compound  symmetry  system  functional  result  experiment
h-BN  -  -  r2SCAN+rVV10  calculated minimum vertical band gap 4.147 eV  BN (hexagonal (layered), P63/mmc): smallest direct gap = 6.42 eV (film, 300 K, photocurrent excitation spectroscopy)
Ga6P5As  No. 115  -1% [100] uniaxial strain  GGA-PBEsol  c lattice constant 16.48 Å; density ρ 4.402 g cm⁻³; nearest-neighbor distance averaged over all atoms 2.358 Å; shortest As–neighbor distance in the first coordination shell 2.414 Å; longest As–neighbour distance in the first coordination sphere 2.419 Å; mean transverse normal strain 0.226 %  -
Cs2LiCr3F12  No. 166  -  r²SCAN  maximum site-projected spin moment 2.860 μ_B  -
Hf2GeTiO8  No. 21  -  HSE06  calculated minimum vertical band gap 4.736 eV  -
InAl2N3  Cm  +1.2% biaxial strain in the (010) plane  GGA-PBE  longest N–neighbour distance in the first coordination sphere 2.200 Å; (010) out-of-plane strain -0.749 %  -
ScZnAlC2  No. 115  P = 12 GPa  MACE-MPA-0 (machine-learned potential)  atomic volume 12.5 A^3/atom  -
Hf2ZrS2Se4  -  2D form  HSE06@PBE  calculated minimum vertical band gap 2.491 eV  -
Na4PtPdF12  No. 166  -  PBE0@PBE  calculated VBM–CBM gap 4.47 eV  -